DFT results

Crystal & Symmetry & Case & Method & Remark & Result & observed \\
\hline
MgMn2Rh3 & P4/mmm & - & LAK & - & density of states within about 0.2 eV of the Fermi energy 0.948 states/eV per atom; spin polarization around the Fermi energy 59.20 %; highest spin moment of any atom 3.790 μB & - \\
MnGe$_4$Se$_5$ & Immm, orthorhombic & - & SevenNet-l3i5 (machine-learned potential) & - & minimum optical phonon frequency ω$_{min}$ at the Γ point (imaginary modes negative) -105.6 cm⁻¹ & - \\
V$_5$Pb & Cmmm, orthorhombic & - & HSE & - & formation energy 0.07 eV per atom & - \\
Li2Sn3SiTe6 & C2/m & - & TASK & - & density of states within about 0.4 eV of the Fermi energy 0.327 states/eV per atom & - \\
NbV$_5$ & Cmmm, orthorhombic & - & r²SCAN & - & cell volume per atom 14.1 Å3/atom & - \\
ZnSiPSb & Cc, monoclinic & on the lattice of ZnSiPAs & TASK & - & directional harmonic mean hole mass ⟨1/m$_h$*⟩⁻¹ 0.207 m_0 & - \\
B19 MoRh & - & -2.4% uniaxial strain along [100] & WC & - & density of states within about 0.2 eV of the Fermi energy 0.827 states/eV per atom; mean Fermi speed 4.768 10⁵ m/s & - \\
BaHOBr & P6$_3$mc, hexagonal & - & MGGAC & - & calculated direct band gap 5.852 eV & - \\
Ti$_3$Sn & Pm-3m, cubic & -0.8% biaxial strain in the (001) plane & GGA-PBEsol & - & strain energy 0.425 meV atom⁻¹; mean in-plane stress (negative in compression) -0.425 GPa & - \\
Ba$_2$CdSe$_2$F$_2$ & P-4m2, tetragonal & - & SevenNet-0+D3(BJ) (machine-learned potential) & - & formation energy -2.47 eV per atom & - \\
Ru6PtNi2 & P-3m1 & - & PET-OMat-S (machine-learned potential) & - & cell volume per atom 13.5 Å3/atom & - \\
PtSn$_2$V$_2$S$_{10}$ & P-3m1, trigonal & - & GAM & - & magnetization M 0.14 μB per atom & - \\
TiMoS$_4$ & P-6m2, hexagonal & - & DFT-LDA & - & calculated VBM–CBM gap 0.00 eV & - \\
Ni$_3$AgCuGa$_3$ & Pmm2, orthorhombic & at 12 GPa & SCAN & - & density of states within about 0.2 eV of the Fermi energy 0.440 states/eV per atom & - \\
Sn$_3$SbO$_4$F$_3$ & R3, rhombohedral & - & SevenNet-l3i5 (machine-learned potential) & - & compression modulus 12 GPa & - \\
Co5In2Ni & R3m & +2% biaxial strain in the (10-10) plane, other dimensions held & GGA-PBEsol & - & mean nearest-neighbour distance 2.513 Å; shortest Co nearest-neighbour distance 2.420 Å; longest Co–X distance (X = first-shell neighbor) 2.797 Å & - \\
CuZnInSe$_3$ & Cm, monoclinic & - & MS-PBEl & doubtful: it includes the strain energy of another functional's geometry & formation energy -0.44 eV per atom & - \\
Ni$_{10}$Au$_2$In$_3$Bi & Pmmm, orthorhombic & - & GGA-PBEsol & - & density of states within about 0.4 eV of the Fermi energy 0.832 states/eV per atom & - \\
Pb$_2$TeSe$_6$ & C2/m, monoclinic & - & SOGGA & doubtful: it includes the strain energy of another functional's geometry & formation energy -0.11 eV per atom & - \\
RuTi$_3$Al$_4$ & P4/mmm, tetragonal & - & MACE-MPA-0 (machine-learned potential) & - & minimum optical phonon frequency ω$_{min}$ at the Γ point (imaginary modes negative) 86.39 cm⁻¹ & - \\
Mn$_3$Fe$_2$Co$_2$ & R3m, rhombohedral & - & DFT-LDA & doubtful: it includes the strain energy of another functional's geometry & formation energy -0.02 eV per atom & - \\
Rh$_2$CoAl$_2$ & I4/mmm, tetragonal & - & r²SCAN & - & calculated VBM–CBM gap 0.00 eV & - \\
RuWO$_5$ & Amm2, orthorhombic & +0.75% biaxial strain in the (100) plane & PET-OMat-S (machine-learned potential) & - & cell volume per atom 13.6 Å3/atom & - \\
SrPtH$_4$ & Immm, orthorhombic & - & HSE & - & a 4.240 Å; unit-cell parameter b 4.961 Å; lattice parameter c 7.090 Å; calculated density 6.385 g/cm3; mean nearest-neighbour distance 1.812 Å; shortest Sr nearest-neighbour distance 2.683 Å & - \\
Nb2WMoSe8 & Pmm2 & - & optB88-vdW & - & calculated VBM–CBM gap 0.00 eV & - \\
Ge5MoRh4 & P4/mmm & - & GGA-PBEsol & without LO-TO splitting & highest phonon wavenumber at q = 0 (without LO–TO splitting) 221 cm⁻¹ & - \\
FeCoPt$_5$ & R3m, rhombohedral & - & optPBE-vdW & - & magnetization M 0.91 μB per atom & - \\
RuPt2AgCu4 & R-3m & - & GAM & - & calculated VBM–CBM gap 0.00 eV & - \\
Ba2PdHg3Ga4 & P-4m2 & - & WC & doubtful: it includes the strain energy of another functional's geometry & formation energy -0.48 eV per atom & - \\
Ca3In4O9 & R32 & - & r²SCAN & doubtful & directional harmonic mean hole mass ⟨1/m$_h$*⟩⁻¹ 1.653 m_0 & - \\
L12-ordered CoPt$_3$ & - & - & r²SCAN & - & magnetization M 0.76 μB per atom & saturation moment per atom = 0.7 μB \\
Ca2Ti2SnO8 & C2/m & +1.5% uniaxial strain along [001] & DD-RSH-CAM & - & calculated direct band gap 6.576 eV & - \\